Simulation summary

According to HSE06+D3, 2-MnP<sub>4</sub> has a calculated band gap of 1.6 eV. In the lab, MnP4 (monoclinic 8-layer (8L), C2/c) shows a band gap of 0.28 eV (single crystal, thermal gap, twice the resistivity activation energy, resistivity vs temperature).
According to BEEF-vdW, pyrite FeS<sub>2</sub> has an isotropic shear modulus of 128 GPa, an isotropic Young's modulus of 295 GPa, an isotropic Poisson's ratio of 0.151, an elastic constant C11 of 367 GPa, an elastic constant C12 of 27.8 GPa and an elastic constant C13 of 27.8 GPa. Experimentally, it has a shear modulus of 132.5 GPa (pyrite), a Young's modulus of 286.8 GPa (pyrite, 298 K, average value), a Poisson's ratio of 0.16 (pyrite, isotropic mean value for mineral), a C11 of 381.8 GPa (cubic, single crystal) and a C12 of 32 GPa (single crystal, x-ray thermal diffuse scattering).
According to PBE0, layered Cs<sub>3</sub>Sb<sub>2</sub>I<sub>9</sub> has an energy of formation of -1.0 eV/atom.
According to r2SCAN+rVV10, hematite (Fe<sub>2</sub>O<sub>3</sub>) has an isotropic shear modulus of 88.8 GPa, an isotropic Young's modulus of 234 GPa, an isotropic Poisson's ratio of 0.319, an elastic constant C11 of 356 GPa, an elastic constant C12 of 171 GPa and an elastic constant C13 of 144 GPa. Experiment gives it a shear modulus of 92.8 GPa (hematite, 298 K), a Young's modulus of 228 GPa (298 K), a Poisson's ratio of 0.308 (hematite, polycrystal, 298 K, ultrasonic interferometry) and a C11 of 355.9 GPa (single crystal, 298 K, ultrasonic).